DFT results

Q: What does r²SCAN give for FeSi2 in P4/mmm (remark: without LO-TO splitting)?
A: The highest zone-center phonon is 559 cm-1.

Q: What does PET-OMat-S (machine-learned potential) give for MgCd2WO6 (magnesium cadmium tungsten oxide) in R3 (fixed MgZn2WO6 cell) (remark: without LO-TO splitting)?
A: The highest zone-center phonon is 845 cm-1.

Task: estimate the MACE-MPA-0 (machine-learned potential) result for Ca6Se3Te2S in C2/m.
Answer: transverse speed of sound in a polycrystal 2.772 km/s and elastic Debye temperature 300.6 K

Task: estimate the PBEsol result for ScPdSi (scandium palladium silicide) in P-6m2.
Answer: resistivity times mean free path, ρλ (in the basal plane) 23.65 10⁻¹⁶ Ω m², resistivity times mean free path, ρλ (along c) 11.99 10⁻¹⁶ Ω m², Poisson's ratio (Hill average) 0.296, longitudinal speed of sound in a polycrystal 5.953 km/s, transverse speed of sound in a polycrystal 3.202 km/s and elastic Debye temperature 421.0 K
As measured, ScPdSi (orthorhombic TiNiSi type, Pnma) has a Debye temperature of 354 K (calorimetric, heat capacity).

Task: estimate the HSE06 result for Cs2TeCl2Br4 in I4/mmm (fixed Rb2TeCl2Br4 cell).
Answer: lowest optical phonon at the zone centre (negative if imaginary) 22.89 cm⁻¹

Q: What does LDA give for SrAl2C2 in P-3m1 (+1% biaxial strain in the (0001) plane, other dimensions held)?
A: The calculated band gap is 0.39 eV.

Q: What does LDA give for In5P4As in I-4m2?
A: The elastic constant C13 is 54.20 GPa, the elastic constant C33 is 96.75 GPa, the elastic constant C44 is 43.25 GPa, the Poisson's ratio (Hill average) is 0.294, the Vickers hardness (empirical estimate) is 4.939 GPa and the longitudinal speed of sound in a polycrystal is 4.712 km/s.

Q: What does vdW-DF-cx give for Sc2B3N5 in Imm2?
A: The calculated band gap is 0.00 eV.

Q: What does PBEsol give for BaAg2Si2 (barium silver silicide) in I4/mmm ((110) biaxial strain, ε = -1%)?
A: The density of states within about 0.2 eV of the Fermi level is 0.366 states/eV per atom, the energy relative to the unstrained cell is 1.735 meV/atom and the mean in-plane stress, positive in tension is -1.410 GPa.

Task: estimate the HSE06 result for FrPdH2 in Cmcm.
Answer: formation energy -0.33 eV/atom

Q: What does PBEsol give for ordered CdSiP0.5Sb1.5 in C2 (remark: without LO-TO splitting)?
A: The highest zone-center phonon is 428 cm-1.

Q: What does r²SCAN give for Hg3BeTeS3 in R3m ([1-100] axis strained uniaxially by -2.4%)?
A: The calculated band gap is 0.67 eV.

Q: What does r²SCAN give for ordered In0.25Ga0.75P0.75Sb0.25 in Pm?
A: The formation energy is -0.33 eV/atom.

Task: estimate the PBEsol result for TiTa4 in R-3m (-1.2% biaxial strain in the (0001) plane).
Answer: lowest optical phonon at the zone centre (negative if imaginary) 96.63 cm⁻¹

Q: What does r2SCAN+D3(BJ) give for HfCl2 (hafnium chloride) in R3m?
A: The volume is 20.8 Å³/atom.

Task: estimate the PBE0 result for Na2PbSnCl6 in R3 (-1% uniaxial strain along [0001]).
Answer: calculated band gap 4.96 eV

Task: estimate the optB86b-vdW result for KLiZnTe2 in P3m1.
Answer: hole mass (harmonic mean over directions) 0.391 m_e

Task: estimate the PET-OMAD-S (machine-learned potential) result for Ge3Pb5 in P-43m.
Answer: volume 34.1 Å³/atom

Q: What does r²SCAN give for Au2Ni3AgIn2 in C222?
A: The lowest optical phonon at the zone centre (negative if imaginary) is 41.37 cm⁻¹.

Task: estimate the PBEsol result for Al2Sc6CN in Fm-3m ([111] axis strained uniaxially by -2.4%).
Answer: volume 17.0 Å³/atom

Q: What does r2SCAN+rVV10 give for intermetallic TiNbNi8Ga2 in P-1?
A: The energy of mixing from TiNi4Ga and NbNi4Ga in the C2/m structure is -0.539 meV/atom.

Task: estimate the LDA result for Mg3Mn3Se4Te2 in P3m1 (+2% biaxial strain in the (0001) plane) (remark: not the ground state).
Answer: magnetic moment 1.25 μB/atom

Task: estimate the r²SCAN result for CsYIn2I4Br2 in P1.
Answer: lowest optical phonon at the zone centre (negative if imaginary) 25.08 cm⁻¹ and long-wavelength refractive index (mean over directions) 1.961

Task: estimate the r2SCAN+rVV10 result for ordered Ge0.6Sn0.4SSe in P3m1.
Answer: formation energy -0.33 eV/atom